double perovskite Ba2CuTeO6: theory against experiment

Volume: calculated: PBE 14.21 Å³/atom | expt.: 13.50 Å³/atom (diffraction)